At the HSE06 level, Br6 Pu1 Ti1 (space group C2/m) shows a magnitude of the largest Pu magnetic moment within atomic spheres of 4.81 μ_B and a magnitude of the largest Ti magnetic moment within atomic spheres of 0.87 μ_B. According to r2SCAN, Ge6 Np4 Ru7 (space group Im-3m) has a ρ of 12.1 g cm⁻³. At the r²SCAN+rVV10 level, In2 Ir1 La1 Te1 (space group P4/mmm) shows a single-crystal elastic constant C11 of 186 GPa, a single-crystal elastic constant C12 of 21.7 GPa, a single-crystal elastic constant C13 of 30.3 GPa, a single-crystal elastic constant C33 of 142 GPa, a single-crystal elastic constant C44 of 19.6 GPa and a single-crystal elastic constant C66 of 23.7 GPa. At the r2SCAN level, F1 La4 N3 (space group Cmmm) shows a mean atoms-in-molecules (AIM) basin volume for La of 21.1 Å3, a mean atoms-in-molecules (AIM) basin volume for N of 16.4 Å3 and a mean atoms-in-molecules (AIM) basin volume for F of 12.7 Å3. According to r2SCAN, CaBiMgO4 (space group Imma) has a ratio of absorption cross-section to particle volume for a small sphere suspended in water at wavelengths of 400 to 700 nm of 1.1 μm²/μm³ and a ratio of absorption cross-section to particle volume for a small sphere suspended in water at wavelengths of 700 to 1350 nm of 7.2 μm²/μm³. According to HSE06, C16H10BrNO3 (space group P-1) has a calculated band gap of 2.71 eV. According to r2SCAN, Y3RhPd2In2Sn (space group Amm2) has a volume of 21.5 Å^3/atom. According to r2SCAN, Ba2 Hf1 N6 P2 (space group R-3m) has a ρ of 6.03 g cm⁻³. According to r2SCAN, Au3 Y1 Zn3 (space group R-3) has an E_form of -0.45 eV atom⁻¹. According to HSE06, MnScInS3 (space group Cmcm) has a calculated band gap of 1.65 eV. At the GW (G0W0@r²SCAN) level, K1 O3 Pd1 Sm1 (space group C2/m) (remark: 4f levels left out) shows a calculated band gap of 2.43 eV. According to r2SCAN, Cu3Nb2O8 (space group P-1) has a bulk modulus divided by modulus of rigidity of 2.18, a longitudinal wave speed cL of 5.82 km/s, a speed of sound (transverse waves) of 3.10 km/s, an average sound velocity of 3.47 km/s, a θD of 457 K and a minimum lattice thermal conductivity of 1.3 W/m-K. At the r2SCAN level, Cu1 S2 Y1 (space group P2/m) shows a volume of 20.4 Å^3/atom. Measurements on Cu1 S2 Y1 (Pnma) find a volume of 21.06 Å³/atom (diffraction). At the r2SCAN level, C1 Co2 Ga1 Ru1 (space group P4/mmm) shows an elastic shear modulus of 117 GPa, a Young's modulus (Y) of 300 GPa, a ν of 0.28, a ρ of 8.91 g cm⁻³, an incompressibility K of 226 GPa and a universal anisotropy factor AU of 0.32. According to r2SCAN, Hf1 Pt3 Sc2 (space group Immm) has a bare plasma frequency ωpl of 3.92 eV, a Fermi velocity vF (rms) of 4.58 ×10⁵ m/s, a resistivity–mean free path product (ρλ) of 16.5 ×10⁻¹⁶ Ω m², a smallest principal plasma frequency of 2.34 eV, a maximum plasma energy ħω_p of 5.18 eV and a resistivity–mean free path product along the best axis of 10.6 ×10⁻¹⁶ Ω m². At the r²SCAN+rVV10 level, C14H14Cl4O (space group P-1) shows an occupation n_2p per C atom of 2.7, a C 2p-band center vs. VBM (occupied states) of -4.86 eV, an occupation n_1s per H atom of 0.7, a H 1s-band center vs. VBM (occupied states) of -5.02 eV, an occupation n_2p per O atom of 4.6 and an O 2p-band center vs. VBM (occupied states) of -3.56 eV.